[DFT (PBE)] Zn5Sn (space group R32): formation energy = 0.1 eV/atom
[PBE+D3(BJ)] Li-In compound LiIn (space group Pm-3m, cubic) (remark: doubtful: it includes the strain energy of another functional's geometry): formation energy = -0.3 eV/atom
[TPSS] hafnium platinum nickel silicide (HfPtNi2Si4) (space group Pm, monoclinic) (remark: doubtful: it includes the strain energy of another functional's geometry): formation energy = -0.5 eV/atom
[DFT (PBEsol)] Hf3ZrN4 (space group Pm-3m): formation energy = -1.9 eV/atom
[PW91] Hg2Mg2S3Se (space group P3m1, trigonal): formation energy = -0.8 eV/atom
[SevenNet-l3i5 (machine-learned potential)] strontium cadmium oxide (SrCdO2) (space group R-3m, rhombohedral): formation energy = -1.9 eV/atom
[DFT-LDA] strontium hafnium tin oxide (Sr2HfSnO6) (space group C2/m, monoclinic): formation energy = -3.2 eV/atom
[MACE-MPA-0 (machine-learned potential)] SnTe (space group P63/mmc) (remark: doubtful: it includes the strain energy of another functional's geometry): formation energy = -0.2 eV/atom [lab value: SnTe (Fm-3m): formation enthalpy -60.6 kJ/mol (give or take 0.043, at 298 K, by mass spectrometry of the vapour)]
[revPBE] Lu-Ga-Sn compound LuGaSn (space group Imma, orthorhombic): formation energy = -0.3 eV/atom
[DFT (PBEsol)] titanium molybdenum cobalt silicide (TiMoCo2Si2) (space group P2_1/m, monoclinic) (remark: doubtful: it includes the strain energy of another functional's geometry): formation energy = -0.7 eV/atom
[DFT (PBE)] GeSi2Ti2Zr (space group Cmmm, orthorhombic): formation energy = -0.5 eV/atom
[DFT (PBE)] Al4BiP3 (space group Amm2, orthorhombic): formation energy = -0.4 eV/atom